According to r2SCAN, BaGaTaO5 (space group C2/c) has a volume of 14 Å³/atom. At the HSE12 level, ZnSiAs2 (space group R3m) shows a volume of 22 Å³/atom. At the r2SCAN+rVV10 level, Rb3YBr6 (space group R-3) shows a volume of 40 Å³/atom. At the PBEsol level, In4NSb3 (space group Pmm2) shows a volume of 29 Å³/atom. According to r2SCAN, ordered Cs0.5Rb0.5S (space group Pmc21) has a volume of 33 Å³/atom. At the r2SCAN+rVV10 level, Nb3CoMo4 (space group P4/mmm) shows a volume of 16 Å³/atom. As measured, unstrained PtSn (P63/mmc) has a volume of 19.91 Å³/atom (diffraction). According to revTPSS, NiAs-type PtSn (space group P63/mmc) (+1.6% biaxial strain in the (11-20) plane) has a volume of 20 Å³/atom. According to r2SCAN, MnFe2Ni (space group I4/mmm) (remark: doubtful: it relaxed to a cell whose proportions differ from the given one's by over 8%) has a volume of 12 Å³/atom. At the r2SCAN level, In2Al2PAs3 (space group Cm) shows a volume of 25 Å³/atom. At the HSE06 level, KYSe2 (space group R-3m) shows a volume of 29 Å³/atom. Experiment gives CoPt3 (Pm-3m) a volume of 14.06 Å³/atom (diffraction). According to HSE06, CoPt3 (space group Pm-3m) has a volume of 15 Å³/atom. At the HSE06 level, CsAu2Cl2I (space group P21/m) shows a volume of 34 Å³/atom. At the PBEsol level, Be2Hg2ZnS5 (space group I-4m2) shows a volume of 19 Å³/atom. According to PBEsol, TlYS2 (space group R3m) has a volume of 25 Å³/atom. At the rigid-ion Morse (force field) level, MgNiO2 (space group I41/amd) (remark: not the ground state) shows a volume of 9 Å³/atom. In the lab, ZrNi2 (Fd-3m) shows a volume of 13.84 Å³/atom (diffraction). At the HSE06 level, cubic Laves phase ZrNi2 shows a volume of 14 Å³/atom. According to PBEsol, NbAuZn (space group Cmcm) has a volume of 17 Å³/atom. Experiment gives ScSi2 (P6/mmm) a volume of 15.02 Å³/atom (diffraction). According to MACE-MPA-0 (machine-learned potential), ScSi2 (space group P6/mmm) has a volume of 17 Å³/atom. At the r2SCAN level, FePb2 (space group I4/mcm) shows a volume of 23 Å³/atom. When unstrained ScS (Fm-3m) is measured, the volume is 17.23 Å³/atom (diffraction). At the PET-OMat-S (machine-learned potential) level, rock-salt ScS (+1.2% uniaxial strain along [110]) shows a volume of 18 Å³/atom. At the vdW-DF2 level, Zr2NbTe2 (space group I4/mmm) shows a volume of 28 Å³/atom. At the HSE06+D3(BJ) level, LaSc2H3At6 (space group Cm) shows a volume of 26 Å³/atom. At the AM05 level, BaCuSnGe2 (space group I4mm) shows a volume of 23 Å³/atom. According to HISS, Pb2Fe2OS2F2 (space group I4/mmm) (at 2 GPa) has a volume of 16 Å³/atom. According to LDA, CdSiF6 (space group R-3) (-2% biaxial strain in the (10-10) plane) has a volume of 11 Å³/atom. According to vdW-DF, LuInP2O8 (space group I-4m2) has a volume of 12 Å³/atom. According to PBEsol, ZnInAl (space group P4/nmm) has a volume of 19 Å³/atom. At the HSE06 level, TaSi4GeC4 (space group Cm) shows a volume of 13 Å³/atom. According to HSE06, InGaAs2O8 (space group Immm) has a volume of 10 Å³/atom. According to PBEsol, NiCuIn4 (space group P4/mmm) has a volume of 20 Å³/atom. According to r2SCAN, ordered ZnZr0.5Ti0.5 (space group P4mm) has a volume of 17 Å³/atom. According to CHGNet 0.3.0 (machine-learned potential), K2CoF2Br2 (space group C2/m) (+2% biaxial strain in the (001) plane) has a volume of 24 Å³/atom.